DFT results

Within r2SCAN, La2O2(CN2) in Fmmm is found to have a calculated density of 5.18 g/cm3, an energy relative to competing phases of 74 meV atom⁻¹ and a cohesive energy of the solid of 6.64 eV atom⁻¹.
A (110)-oriented surface of cubic double perovskite Pb₂MgWO₆ was studied in r2SCAN, where its E_vac − E_VBM equals 6.80 eV.
Within r²SCAN+rVV10, Cs2S2 in Immm is found to have an average volume per atom of 41.5 A^3/atom. Experimentally, it has a volume of 43.97 Å³/atom (diffraction).
Within VASP (PBEsol), Zn-doped CuInSe₂ (10^20.7 cm⁻³) grown at 650 °C with an anion share of 1 and a Cu share of 1 is found to have a log₁₀ of the valence-band hole concentration in cm⁻³ of 20.89, an acceptor energy level of 0.0386 eV, a log10 of the compensating charge density in cm⁻³ of 20.08 and a solute supersaturation Δμ of -0.182 eV.
Within r2SCAN, hexagonal CsBaAu₄ in P6/mmm is found to have a net spin moment of 0.00 μ_B/atom.
Within r2SCAN, rhombohedral LiCuTa₂S₄ in R3̄m is found to have a calculated density of 6.96 g/cm3 and a cohesive energy of the solid of 5.31 eV atom⁻¹.
Within r²SCAN+rVV10, tetragonal LiBiCr₂O₈ in I4̄ is found to have a formation enthalpy of -1.82 eV atom⁻¹.
Within r2SCAN, LuSnSbO6 in P312 is found to have a calculated density of 7.42 g/cm3 and an energy relative to competing phases of 31 meV atom⁻¹.
BP containing 10^19.1 Be atoms/cm³, grown at 1100 °C and anion richness 0.45 (0 = anion-poor, 1 = anion-rich) was studied in HSE06 (33% exact exchange in cubic BN) defect energies in mass action, where its log₁₀ of the valence-band hole concentration in cm⁻³ equals 18.87, its log10 of the compensating charge density in cm⁻³ equals 14.24 and its solute supersaturation Δμ equals 0.140 eV.
Within r2SCAN, monoclinic SbOCl in P2₁/c is found to have a formation enthalpy of -1.26 eV atom⁻¹. In experiments on SbOCl (monoclinic, P21/c), the formation enthalpy is -380 kJ/mol (298 K).
monoclinic NbSb₂ in C2/m was studied in r2SCAN, where its average volume per atom equals 22.9 A^3/atom. Experiment gives it a volume of 22.25 Å³/atom (130 K, diffraction).
Within r2SCAN, Mg2Pt2GeSi in P21/m is found to have a calculated density of 9.04 g/cm3, an energy relative to competing phases of 26 meV atom⁻¹, a cohesive energy of the solid of 4.59 eV atom⁻¹ and a DOS at the Fermi level of 0.29 per eV per atom.
Within r²SCAN+rVV10, cubic Cu₃PaS₄ in P4̄3m is found to have a net spin moment of 0.00 μ_B/atom.
A15 Mo3Al in Pm-3n was studied in PBE, where its average volume per atom equals 15.3 A^3/atom.
Within r2SCAN, orthorhombic CaMgSi in Pnma is found to have an average volume per atom of 22.7 A^3/atom. When CaMgSi (Pnma) is measured, the volume is 22.93 Å³/atom (296 K, diffraction).
tetragonal CuAlSiTe₄ in I4̄ was studied in r2SCAN, where its electronic dielectric permittivity εel (r2SCAN meta-GGA) equals 9.53.
Within PBE, CsIrGe in P4/nmm is found to have a calculated density of 5.90 g/cm3, an energy relative to competing phases of -67 meV atom⁻¹, a cohesive energy of the solid of 4.19 eV atom⁻¹ and a DOS at the Fermi level of 0.31 per eV per atom.
Within HSE06+D3, rhombohedral ordered K₀.₅Li₀.₅SbO₃ in R3 is found to have a computed band-gap energy of 2.63 eV.
Si: silicon with 3 O added, structure 44a588 was studied in our DFT code (PBEsol), where its total energy change from the initial state equals -0.68 eV.
rhombohedral K₄PbF₆ in R3̄c was studied in r2SCAN, where its formation enthalpy equals -2.77 eV atom⁻¹.
Pd(111) at +2% strain, 180 °C was studied in our DFT code (PBE), where its d-band centroid equals -1.75 eV, its lowest swap energy with the first subsurface layer equals 0.00 eV, its atop M–CO stretch frequency equals 463 cm⁻¹ and its vibrational frequency of the C–O stretch of CO on the atop site equals 2057 cm⁻¹.
Within r²SCAN+rVV10, a (101)-oriented surface of orthorhombic LiCe₂N₃ in Immm is found to have an E_surf of 0.90 J/m².
A (001)-oriented surface of tetragonal Mo₂N in I4₁/amd was studied in r²SCAN+rVV10, where its E_vac − EF equals 3.81 eV. In the lab, Mo2N (phase not stated) shows a work function of 5.33 eV.
orthorhombic KCuSc₂Te₄ in Cmcm was studied in r²SCAN+rVV10, where its average volume per atom equals 28.1 A^3/atom.
trigonal K₄Na₅Lu₉O₁₈ in P3̄m1 was studied in r2SCAN, where its average volume per atom equals 14.1 A^3/atom.
Ir₃Au-covered ruthenium (0001) strained by −1% and held at 300 °C under 10000 Pa was studied in VASP (RPBE) (remark: counted from water less hydrogen), where its energy of adsorbed oxygen equals 1.05 eV.
Within r²SCAN+rVV10, tetragonal La₃SbAs₂ in P4/nmm is found to have a calculated density of 6.10 g/cm3, an energy relative to competing phases of 27 meV atom⁻¹, a cohesive energy of the solid of 5.30 eV atom⁻¹ and a DOS at the Fermi level of 0.07 per eV per atom.
Within PBE, a (011̄5)-oriented surface of rhombohedral NbRh₄ in R3̄m is found to have an E_vac − EF of 4.78 eV.
cubic Ba₂ThZrO₆ in Fm3̄m was studied in HSE06, where its computed band-gap energy equals 5.22 eV.
tetragonal NaBaMgCu in P4/nmm was studied in PBEsol, where its formation enthalpy equals -0.02 eV atom⁻¹.
monoclinic LiSi₂BO₆ in C2 was studied in r2SCAN, where its electronic dielectric permittivity εel (r2SCAN meta-GGA) equals 2.51.
Within r2SCAN, hexagonal LuNiIn in P6̄2m is found to have a calculated density of 10.16 g/cm3, an energy relative to competing phases of 6 meV atom⁻¹, a cohesive energy of the solid of 4.32 eV atom⁻¹ and a DOS at the Fermi level of 0.74 per eV per atom.